Calculated properties

PBEsol on HSE06 bands + SOC run on ScAl2N3 [I-4m2], -1% uniaxial strain along [110] finished: orientation-averaged electron mobility at 300 K = 451.4 cm²/(V s), electron mobility parallel to the applied stress at 300 K = 464.5 cm²/(V s), μ_n (⊥ stress, avg., 300 K) = 444.9 cm²/(V s), Tr(μ_h)/3 at T = 300 K = 26.02 cm²/(V s), 300 K mobility of holes in the loading direction = 21.75 cm²/(V s), mean hole mobility transverse to the applied stress at 300 K = 28.16 cm²/(V s)
PBEsol on HSE06 bands + SOC run on 3C-silicon carbide [F4̄3m], at 5 gigapascals finished: orientation-averaged electron mobility at 300 K = 2176 cm²/(V s), Tr(μ_h)/3 at T = 300 K = 162.4 cm²/(V s); vs expt.: SiC (3C, F-43m) at ambient pressure: hole mobility 100 cm²/(V s) (298 K); SiC (F-43m) at ambient pressure: electron mobility 800 cm²/(V s) (295 K, Hall mobility)
PBEsol on HSE06 bands + SOC run on SrGaGeH [P3m1], (0001) in-plane biaxial strain of +3% finished: orientation-averaged electron mobility at 300 K = 5921 cm²/(V s), μ_n (∥ strain plane, avg., 300 K) = 7591 cm²/(V s), electron mobility perpendicular to the strained plane at 300 K = 2581 cm²/(V s), Tr(μ_h)/3 at T = 300 K = 468.3 cm²/(V s), mean μ_p within the strained plane at T = 300 K = 492.2 cm²/(V s), hole mobility μ_h normal to the plane of strain at 300 K = 420.5 cm²/(V s)
PBEsol on HSE06 bands + SOC run on AlBN₂ [R3m], (112̄0) in-plane biaxial strain of -3% finished: orientation-averaged electron mobility at 300 K = 223.1 cm²/(V s), μ_n (∥ strain plane, avg., 300 K) = 226.5 cm²/(V s), electron mobility perpendicular to the strained plane at 300 K = 216.1 cm²/(V s), Tr(μ_h)/3 at T = 300 K = 34.14 cm²/(V s), mean μ_p within the strained plane at T = 300 K = 40.12 cm²/(V s), hole mobility μ_h normal to the plane of strain at 300 K = 22.17 cm²/(V s)
PBEsol on HSE06 bands + SOC run on zinc-blende boron phosphide [F4̄3m], uniaxial strain ε = -1% along [111] finished: orientation-averaged electron mobility at 300 K = 1227 cm²/(V s), electron mobility parallel to the applied stress at 300 K = 1099 cm²/(V s), μ_n (⊥ stress, avg., 300 K) = 1291 cm²/(V s), Tr(μ_h)/3 at T = 300 K = 2251 cm²/(V s), 300 K mobility of holes in the loading direction = 4870 cm²/(V s), mean hole mobility transverse to the applied stress at 300 K = 940.9 cm²/(V s); vs expt.: BP (F-43m): hole mobility 500 cm²/(V s) (1e+18 carriers per cm³, 295 K); unstrained BP (F-43m): electron mobility 120 cm²/(V s) (300 K, drift mobility, purest material)
PBEsol on HSE06 bands + SOC run on InAlN2 [P3m1], -1.2% biaxial strain in the (10-10) plane finished: orientation-averaged electron mobility at 300 K = 836.1 cm²/(V s), μ_n (∥ strain plane, avg., 300 K) = 837.2 cm²/(V s), electron mobility perpendicular to the strained plane at 300 K = 833.9 cm²/(V s), Tr(μ_h)/3 at T = 300 K = 53.79 cm²/(V s), mean μ_p within the strained plane at T = 300 K = 65.31 cm²/(V s), hole mobility μ_h normal to the plane of strain at 300 K = 30.75 cm²/(V s)
PBEsol on HSE06 bands + SOC run on NaInSe₂ [R3̄m], at 1 gigapascals finished: orientation-averaged electron mobility at 300 K = 86.09 cm²/(V s), electron mobility in the ab plane at 300 K = 93.99 cm²/(V s), c-axis electron mobility μ_n (300 K) = 70.30 cm²/(V s), Tr(μ_h)/3 at T = 300 K = 12.02 cm²/(V s), μ_h in the basal plane at 300 K = 16.63 cm²/(V s), hole mobility μ_h along [001] at 300 K = 2.805 cm²/(V s)
PBEsol on HSE06 bands + SOC run on B₂AsSb [P4̄m2], (001) in-plane biaxial strain of +2.4% (remark: doubtful) finished: orientation-averaged electron mobility at 300 K = 1166 cm²/(V s), μ_n (∥ strain plane, avg., 300 K) = 1631 cm²/(V s), electron mobility perpendicular to the strained plane at 300 K = 235.2 cm²/(V s)
PBEsol on HSE06 bands + SOC run on rhombohedral aluminum carbide, (0001) in-plane biaxial strain of -1% finished: orientation-averaged electron mobility at 300 K = 310.9 cm²/(V s), μ_n (∥ strain plane, avg., 300 K) = 367.4 cm²/(V s), electron mobility perpendicular to the strained plane at 300 K = 197.9 cm²/(V s), Tr(μ_h)/3 at T = 300 K = 23.15 cm²/(V s), mean μ_p within the strained plane at T = 300 K = 29.59 cm²/(V s), hole mobility μ_h normal to the plane of strain at 300 K = 10.27 cm²/(V s)
PBEsol on HSE06 bands + SOC run on 2H-tin disulfide [P3̄m1], (0001) in-plane biaxial strain of -0.5% finished: orientation-averaged electron mobility at 300 K = 73.29 cm²/(V s), μ_n (∥ strain plane, avg., 300 K) = 79.20 cm²/(V s), electron mobility perpendicular to the strained plane at 300 K = 61.45 cm²/(V s), Tr(μ_h)/3 at T = 300 K = 13.58 cm²/(V s), mean μ_p within the strained plane at T = 300 K = 5.859 cm²/(V s), hole mobility μ_h normal to the plane of strain at 300 K = 29.03 cm²/(V s); vs expt.: unstrained SnS2 (P-3m1): electron mobility 50 cm²/(V s) (single crystal)
PBEsol on HSE06 bands + SOC run on CuAu-ordered Ga₀.₅Al₀.₅As [P4̄m2] finished: orientation-averaged electron mobility at 300 K = 1361 cm²/(V s), electron mobility in the ab plane at 300 K = 1313 cm²/(V s), c-axis electron mobility μ_n (300 K) = 1455 cm²/(V s), electron mobility parallel to the applied stress at 300 K = 1455 cm²/(V s), μ_n (⊥ stress, avg., 300 K) = 1313 cm²/(V s), Tr(μ_h)/3 at T = 300 K = 223.9 cm²/(V s)
PBEsol on HSE06 bands + SOC run on rock-salt calcium selenide [Fm3̄m], uniaxial strain ε = +2% along [001] finished: orientation-averaged electron mobility at 300 K = 68.56 cm²/(V s), electron mobility parallel to the applied stress at 300 K = 69.18 cm²/(V s), μ_n (⊥ stress, avg., 300 K) = 68.25 cm²/(V s), Tr(μ_h)/3 at T = 300 K = 41.25 cm²/(V s), 300 K mobility of holes in the loading direction = 37.23 cm²/(V s), mean hole mobility transverse to the applied stress at 300 K = 43.26 cm²/(V s)